Simulation summary

We ran HSE06 on Hf3Sc2N4 (P-3m1) and found that its computed electronic band gap is 0.00 eV. We ran AM05 on RbKNaTiOF5 (Imm2) (remark: doubtful: the cell and its end members may not have kept one structure) and found that its alloy formation enthalpy from the I4mm parent compounds K2NaTiOF5 and Rb2NaTiOF5 is 1.299 meV atom⁻¹. When NbNO (C2/m) is calculated with MACE-MPA-0 (machine-learned potential), the heat of formation is -1.73 eV/atom. We ran MACE-MPA-0 (machine-learned potential) on SnMgPb2Se4 (P2/m) (remark: without LO-TO splitting) and found that its highest optical phonon frequency at Γ is 173 cm⁻¹. When Ba4TeO3 (Pm-3m) is calculated with PBEsol, the average volume per atom is 27.8 Å3/atom. We ran r2SCAN on SrBa3Na4As4 (P-43m) and found that its computed electronic band gap is 1.31 eV. We ran r2SCAN on Nd2CuO4-type PdLa2O4 and found that its density is 7.157 g/cm³, its average nearest-neighbor distance is 2.235 Å, its length of lattice vector a is 4.065 Å, its c lattice constant is 12.59 Å and its ⟨d_NN⟩ (Pd site, 4-fold coordination) is 2.033 Å. When PdLa2O4 (I4/mmm) is measured, the density is 7.177 g/cm³ (powder, X-ray) and a = 4.055, c = 12.62 Å (diffraction). When Sr2Sc3InO8 (Cm) (+1.5% biaxial strain in the (100) plane) is calculated with SevenNet-0 (machine-learned potential), the strain energy E_s is 4.052 meV atom⁻¹ and the average in-plane stress (σ_xx + σ_yy)/2 (tensile > 0) is 3.247 GPa.